When Rb3YSc2Te6 [C2/m] is calculated with DFT-HSE06, the calculated band gap is 1.7 eV. We ran DFT-HSE06 on Rb2HfBr5F [I4mm] and found that its calculated band gap is 4.2 eV. When orthorhombic palladium monotelluride [Imm2, #44] is calculated with DFT-r2SCAN, the calculated band gap is 0.0 eV. Measurements on PdTe (P63/mmc) find a band gap of 0 eV (a metal, no gap). We ran DFT-HSE06 on triclinic disodium calcium diphosphate [P-1, #2] and found that its calculated band gap is 6.9 eV.